DFT results

[r²SCAN] praseodymium aluminum germanide (PrAlGe) (I41md, tetragonal): net spin moment = 0.8 μ_B/atom; vs experiment: saturation moment per atom = 0.8167 μB (along c, 2 K, saturation magnetization)
[HSE] PdCuSn (I4/mmm), (001) surface, 13.5 Å film: electron work function = 4.6 eV
[HSE] LiO3 (Imm2), (100) surface, 8.2 Å film: electron work function = 5.6 eV
[r²SCAN] Y-Ag-Cu compound Y3AgCu2 (P4/mmm, tetragonal), (110)-oriented surface, 9.8 Å thick film: average distance from each atom to its closest neighbor = 2.857 Å, z_max − z_min of the slab's atomic positions = 7.585 Å, shortest interatomic distance = 2.789 Å
[MACE-MPA-0 (machine-learned potential)] Ir3Rh (P63/mmc), (0001) surface, 6.6 Å film: surface energy = 2.3 J m-2
[SevenNet-0 (machine-learned potential)] strontium zinc chloride (SrZnCl4) (I41/a, tetragonal): polycrystalline shear modulus in the Voigt-Reuss-Hill approximation = 12.83 GPa, E_Hill = 34.03 GPa, single-crystal elastic constant C11 = 53.57 GPa, single-crystal elastic constant C12 = 26.22 GPa, single-crystal elastic constant C13 = 23.15 GPa, single-crystal elastic constant C33 = 43.71 GPa
[HISS] S4 Sb6 Se2 Te3, point defect S_Se^× (3-fold site) in a sheet, calculated in a cell of 30 atoms: calculated largest gap near E_F = 1.194 eV, calculated energy gap between occupied and unoccupied states = 1.194 eV
[PBEsol+D3(BJ)] As2 S1 Se2 (P-1, triclinic), point defect Si_As (next to 3 Se), 1 of 12 replaced: calculated energy gap between occupied and unoccupied states = 0.000 eV
[GAM] P1 Te1 Y2 (11-20) surface (R-3m, rhombohedral), 4.1 Å thick film (remark: doubtful: it includes the strain energy of another functional's geometry): surface energy = 0.8 J m-2
[r²SCAN] S2 Se1 Te2 Zn5 (R3m, rhombohedral), point defect V_Te^× (site 2 of 2), calculated in a cell of 40 atoms: average outward relaxation of the first-neighbor shell around the defect = -0.261 Å, largest displacement magnitude among host-lattice atoms = 0.617 Å
[HSE] FeCoPd2P2 (P-4m2), Li substituting for Pd, 1 in 8: density of states within about 0.4 eV of the Fermi energy = 0.287 states/eV per atom
[r²SCAN+SOC] Ca-Mg-La compound CaMg2La (Fm-3m, cubic), point defect V_Ca^×, 32-atom cell, chemical potentials of the pure elements (remark: doubtful: it includes the strain energy of another functional's geometry): formation energy E_f = 2.0 eV
[r²SCAN+D3(BJ)] Al1 I1 S1 (Pmn21, orthorhombic): cell volume per atom = 30 Å^3/atom
[HSE] Ag1 F1 Sr1 Te1 (100) surface (P4/nmm, tetragonal), 10.7 Å thick film: calculated minimum direct band gap = 1.374 eV
[TASK] lead zinc telluride (PbZnTe2) (P3m1, trigonal), nanosheet, thickness 1 layer (remark: doubtful): ionization potential = 5.8 eV
[r²SCAN] RuAl2 (Fddd), Ti substituting for Ru, 1 in 8: cell length a = 4.749 Å, lattice constant b = 8.047 Å, lattice parameter c = 8.841 Å, doped-site bond distance d_avg, averaged over the 10 nearest neighbours = 2.710 Å, volume change per atom = 2.424 %
[PBEsol+DMFT] CrSi4P4 (P1), neutral Si interstitial, 36-atom cell: largest long-lived d-shell local moment in the paramagnetic state = 2.187 Bohr magnetons, max. d-shell μ_inst = 2.677 Bohr magnetons
[PET-OMat-S (machine-learned potential)] Sr2Ti2As2OF2 (I4/mmm), (100) surface, 4.0 Å film: surface energy = 0.7 J m-2
[rVV10] cadmium tin sulfide (CdSnS2) (P4/mmm, tetragonal), point defect V_Sn^×, calculated in a cell of 32 atoms: density of states within about 0.4 eV of the Fermi energy = 0.236 states/eV per atom
[PET-OMAD-S (machine-learned potential)] iridium rhodium germanide (IrRhGe4) (I41/amd, tetragonal), (110)-oriented surface, 6.2 Å thick film: surface energy = 1.1 J m-2
[r²SCAN] A15 Nb3Bi, point defect Ag_Bi, 1 of 8 replaced: density of states within about 0.4 eV of the Fermi energy = 0.907 states/eV per atom
[r²SCAN] YMn2Si2 (I4/mmm), Ga substituting for Si, 5.56% Ga: density of states within about 0.4 eV of the Fermi energy = 0.493 states/eV per atom, DOS spin polarization near E_F = -28.43 %, net spin magnetization integrated over the cell = 37.26 Bohr magnetons, max. atomic spin moment m_s = 2.407 Bohr magnetons
[r²SCAN] strontium calcium zirconium oxide (SrCa3Zr4O12) (P-42m, tetragonal) (remark: doubtful): directional harmonic mean hole mass ⟨1/m_h*⟩⁻¹ = 0.870 mₑ
[GGA-PBEsol] Ti-Mn-Sn compound TiMn4Sn (F-43m, cubic), point defect V_Ti^×, 24-atom cell, chemical potentials of the pure elements: formation energy E_f = 4.1 eV